hexagonal InGaSeTe (space group #187) was studied in HSE06+D3(BJ), where its calculated largest energy gap near the Fermi level equals 0.962 eV and its calculated energy gap between occupied and unoccupied states equals 0.962 eV.

Within r2SCAN+rVV10, Ga5AlAs6 (space group R3) is found to have a calculated largest energy gap near the Fermi level of 0.999 eV and a calculated energy gap between occupied and unoccupied states of 0.999 eV.

tetragonal Ba$_{2}$AlSbO$_{6}$ (space group #123) was studied in PBE0@PBE, where its calculated largest energy gap near the Fermi level equals 2.368 eV and its calculated energy gap between occupied and unoccupied states equals 2.368 eV.

Experiment gives Si3N4 (amorphous) a band gap of 5.0 eV (approximate value). beta-Si3N4 (space group P63/m) was studied in RPBE, where its calculated largest energy gap near the Fermi level equals 4.388 eV and its calculated energy gap between occupied and unoccupied states equals 4.388 eV.

Te on the I site in trigonal Sr$_{2}$H$_{3}$I (space group #164) (1 out of 4) was studied in GGA-PBE, where its calculated largest energy gap near the Fermi level equals 2.188 eV and its calculated energy gap between occupied and unoccupied states equals 0.000 eV.

Experimentally, undoped Ba2ZrTiO6 (alloy, Pm-3m) has a band gap of 3.3 eV (diffuse reflectance). Within HSEsol, Sr on the Ba site in tetragonal Ba$_{2}$ZrTiO$_{6}$ (space group #99) (1 out of 6) is found to have a calculated largest energy gap near the Fermi level of 4.015 eV and a calculated energy gap between occupied and unoccupied states of 4.015 eV.

A neutral V_K center in orthorhombic K1 Mn1 O2 (space group Pnma, orthorhombic) (32-atom supercell) was studied in GGA-PBEsol, where its calculated largest energy gap near the Fermi level equals 0.608 eV and its calculated energy gap between occupied and unoccupied states equals 0.072 eV.

Li3AsO4 (space group Pmn21) was studied in GGA-PBE, where its calculated largest energy gap near the Fermi level equals 4.580 eV and its calculated energy gap between occupied and unoccupied states equals 4.580 eV.

Within HSE, Ge on the Si site (site 2 of 4) in rhombohedral ordered Sn$_{0.2}$Si$_{0.8}$C (space group #160) (1 out of 12) (remark: doubtful) is found to have a calculated largest energy gap near the Fermi level of 1.755 eV.

In the lab, undoped SnS2 (berndtite, P-3m1) shows a band gap of 2.1 eV. Within HSE06@PBE, N on the S site in 2H-tin(IV) sulfide (space group #164) (doped at 1 in 18, biaxially strained by +1.6% in the (0001) plane) (remark: doubtful) is found to have a calculated largest energy gap near the Fermi level of 1.262 eV.

As measured, undoped PbO (massicot, Pbcm) has a band gap of 2.8 eV. A neutral Pb-site vacancy in beta-lead monoxide (supercell of 32 atoms) was studied in r²SCAN, where its calculated largest energy gap near the Fermi level equals 1.253 eV and its calculated energy gap between occupied and unoccupied states equals 1.253 eV.

Within GFN1-xTB (tight binding), triclinic Ge$_{2}$Si$_{5}$ (space group #1) is found to have a calculated largest energy gap near the Fermi level of 0.363 eV and a calculated energy gap between occupied and unoccupied states of 0.363 eV.

Within HSE, a neutral Cr-site vacancy in O3-type sodium thiochromite (supercell of 28 atoms) is found to have a calculated largest energy gap near the Fermi level of 1.674 eV, a calculated energy gap between occupied and unoccupied states of 0.000 eV, a net spin magnetization integrated over the cell of 15 μB and a largest local spin magnetic moment μ$_{spin}$ of 3.079 μB.

A neutral Sn vacancy in ZrTiSn2S8 (space group C2/m) (24-atom cell) was studied in HSE, where its calculated largest energy gap near the Fermi level equals 1.193 eV and its calculated energy gap between occupied and unoccupied states equals 1.193 eV.

Te on the S site in monoclinic HfSSe (space group #11) (1 out of 8) was studied in revPBE, where its calculated largest energy gap near the Fermi level equals 0.630 eV and its calculated energy gap between occupied and unoccupied states equals 0.630 eV.

Within r²SCAN, P on the C site (site 2 of 6) in trigonal TiSiC$_{2}$ (space group #156) (1 out of 24) is found to have a calculated largest energy gap near the Fermi level of 0.732 eV and a calculated energy gap between occupied and unoccupied states of 0.363 eV.

As measured, CdTe (F-43m) has a band gap of 1.45 eV (bulk). cadmium(II) telluride (CdTe) was studied in HSE06@PBE, where its calculated largest energy gap near the Fermi level equals 1.335 eV and its calculated energy gap between occupied and unoccupied states equals 1.335 eV.

Within PBE+D3(BJ), monoclinic In$_{2}$GaAl$_{2}$P$_{5}$ (space group #8) is found to have a calculated largest energy gap near the Fermi level of 1.556 eV and a calculated energy gap between occupied and unoccupied states of 1.556 eV.

orthorhombic Mg$_{3}$AsSb (space group #25) was studied in PBE+D3, where its calculated largest energy gap near the Fermi level equals 0.258 eV and its calculated energy gap between occupied and unoccupied states equals 0.258 eV.

Within LDA, Sb on the Si site (site 4 of 6) in monoclinic ordered Ge$_{0.4}$Si$_{0.6}$ (space group #8) (1 out of 18) is found to have a calculated largest energy gap near the Fermi level of 0.381 eV and a calculated energy gap between occupied and unoccupied states of 0.000 eV.

Within HSE, a neutral In vacancy in InGa3S4 (space group P3m1) (32-atom cell) (remark: doubtful) is found to have a calculated largest energy gap near the Fermi level of 0.341 eV and a net spin magnetization integrated over the cell of 1 μB.

In the lab, undoped SiO2 (quartz, P3121) shows a band gap of 9.0 eV (approximate). Within PBE+D3(BJ), N substituting for O in alpha-quartz SiO2 (space group P3221) (5.56% N) is found to have a calculated largest energy gap near the Fermi level of 4.073 eV and a calculated energy gap between occupied and unoccupied states of 0.926 eV.

Te on the Se site (next to 1 Bi and 2 Sb) in orthorhombic BiSbSe$_{2}$I$_{2}$ (space group #31) (1 out of 8) was studied in PBE+D3, where its calculated largest energy gap near the Fermi level equals 1.194 eV and its calculated energy gap between occupied and unoccupied states equals 1.194 eV.

Measurements on Sn3N4 (γ, spinel, Fd-3m) find a band gap of 1.55 eV. Within HSEsol, beta-Sn3N4 (space group P63/m) is found to have a calculated largest energy gap near the Fermi level of 1.000 eV and a calculated energy gap between occupied and unoccupied states of 1.000 eV.